First-principles data

Within r2SCAN+D4, tetragonal Hf<sub>3</sub>TeS (P4/nmm) is found to have an E<sub>form</sub> of -0.99 eV atom⁻¹. Within r2SCAN meta-GGA, monoclinic BeMg<sub>3</sub>YB<sub>15</sub> (Pm) is found to have a bulk modulus B<sub>0</sub> of 156 GPa. Y4ON3 (R-3m) was studied in r2SCAN+rVV10, where its V/N equals 14.3 Å3/atom. Within r2SCAN meta-GGA, tetragonal Ag<sub>2</sub>Yb<sub>2</sub>Nd (P4/mbm) (face: (0 0 1)) is found to have a Wulff-averaged surface energy of 0.86 J/m2, a Wulff area fraction of the main facet family of 35 %, a Wulff shape flatness of 1.01, an elongation of the equilibrium crystal shape of 1, a sphericity Ψ of the equilibrium particle shape of 0.97 and a formation energy of a 5 nm nanoparticle of -0.079 eV atom⁻¹. orthorhombic AgCs<sub>2</sub>I<sub>3</sub> (Pnma) was studied in r2SCAN+rVV10, where its V/N equals 45.4 Å3/atom. As measured, it has a volume of 45.63 Å³/atom (diffraction). monoclinic hafnium triselenide (P2<sub>1</sub>/m) was studied in rev-vdW-DF2, where its V/N equals 23.4 Å3/atom. rhombohedral Ce<sub>3</sub>La<sub>6</sub>N<sub>10</sub> (R3m) was studied in r2SCAN meta-GGA, where its density ρ equals 6.96 g cm⁻³, its ΔE vs. competing phases equals -6 meV per atom and its cohesive energy of the solid equals 5.94 eV atom⁻¹. monoclinic AlCdCuS<sub>3</sub> (Cm) was studied in r2SCAN meta-GGA, where its minimum site-exchange energy of two unlike atoms equals 0.28 eV.